Computed values

compound  symmetry  case  measured  method  remark  result
Mo2Ti  Fmmm, #69  -  -  PBEsol  -  a-axis lattice constant 3.118 angstrom; length of lattice vector b 4.517 angstrom; lattice parameter c 13.12 angstrom
(11-20) NbTaC2 surface  P-6m2, #187  5.6 Å thin film  -  PBE  -  WF 4.0 eV
Ga6As5Sb  P1, #1  V_Ga^0 center (site 6 of 6), 24-atom supercell, elemental reference states  -  PBEsol  doubtful  energy of formation 2.4 eV
alpha-Zr  P63/mmc  -  volume = 23.28 Å³/atom (diffraction)  PBEsol  -  volume per atom 23 A^3/atom
(001) MoW2Si6 surface  C222, #21  19.8 Å thin film  -  r2SCAN  -  WF 4.1 eV
Pt4SiGe3  I4mm, #107  -  -  PET-OMAD-S (machine-learned potential)  -  heat of formation -0.5 eV atom⁻¹
PtZrS2Se2  -  I_S center (next to 1 Pt and 2 Zr) in a sheet, 8.33% I-doped  -  PBEsol  doubtful  ionisation energy 5.5 eV
GeSi3O8  Pmmm  -  -  PBE  -  a-axis lattice constant 2.746 angstrom; length of lattice vector b 6.065 angstrom; lattice parameter c 6.097 angstrom; ρ_calc 4.659 g/cm^3; mean nearest-neighbour distance 1.798 angstrom; mean Si–neighbor distance (6 nearest neighbors) 1.812 angstrom